Calculated properties

rMS-RPBEl predicts that WC-type ZrSe has a computed band gap of 0.00 eV.
DD-RSH-CAM predicts that monoclinic Al2 Ga2 P3 Sb1 (#5) (under 3 GPa pressure) has a computed band gap of 1.69 eV.
HSE06 predicts that orthorhombic Ag1 Li1 O2 (#53) has a computed band gap of 2.25 eV.
r2SCAN+rVV10 predicts that AgAu3In8 (Pm-3m) has a computed band gap of 0.00 eV.
LDA gives tetragonal Bi2 O2 Sr5 (#123) a computed band gap of 0.52 eV.
HSE06 predicts that monoclinic Cs1 F1 H1 (#12) (under 4.5 GPa pressure) has a computed band gap of 7.37 eV.
HSE06+D3 predicts that beta-InSe (P63/mmc) (+1% uniaxial strain along [1-100]) has a computed band gap of 1.19 eV. Experimentally, unstrained InSe (P63/mmc) has a band gap of 1.27 eV (300 K, optical absorption).
HSE06 predicts that trigonal Al2 Nb1 Ti3 (#164) has a computed band gap of 0.00 eV.
r2SCAN+rVV10 predicts that trigonal Hf1 Mo2 O8 (#164) (-2.4% biaxial strain parallel to (0001)) has a computed band gap of 3.73 eV.
PBEsol predicts that hexagonal Hf1 S1 Te1 (#187) has a computed band gap of 0.00 eV.
r²SCAN gives Na2LaBiTe4 (P2/m) a computed band gap of 1.60 eV.
HSE06 gives LaPtGe2As (I4mm) a computed band gap of 0.00 eV.
HSE06 predicts that monoclinic Cu2 Ge1 Hg1 S1 Se1 Te2 (#8) (-1.2% uniaxial strain parallel to [001]) (remark: doubtful) has a computed band gap of 0.51 eV.
HISS+SOC predicts that CoPtAl5 (Cm) has a computed band gap of 0.00 eV.
HSE06 predicts that tetragonal S1 Sc2 (#139) has a computed band gap of 0.00 eV.
HSEsol gives trigonal As2 Be2 Ca1 (#164) a computed band gap of 1.24 eV.
evGW@r2SCAN predicts that monoclinic B1 Ba2 Ga1 K2 O6 (#8) has a computed band gap of 5.42 eV.
HSE06 gives hexagonal Mo3 Ni1 Rh2 (#187) a computed band gap of 0.00 eV.
PBE0 predicts that B1 AlN (-1.6% uniaxial strain parallel to [111]) has a computed band gap of 6.66 eV. Experimentally, unstrained AlN (wurtzite, P63mc) has a band gap of 6.2 eV (300 K, direct).
M05-2X predicts that Ca2SF2 (I4/mmm) has a computed band gap of 7.05 eV.
HSE06 predicts that hexagonal Ag2 Al3 Sr1 (#191) (keeping the SrPd2Al3 lattice) has a computed band gap of 0.00 eV.
HSE06 predicts that orthorhombic As1 Ba1 Cs2 Sb1 Sr1 (#25) has a computed band gap of 1.52 eV.
HSE06 predicts that monoclinic Mg4 Pb1 Se2 Te3 (#12) has a computed band gap of 1.61 eV.
evGW0@PBEsol gives rhombohedral As1 Cd1 Ga1 S1 (#160) ((0001) biaxial strain, ε_∥ = +2%, ε_⊥ = 0) a computed band gap of 1.19 eV.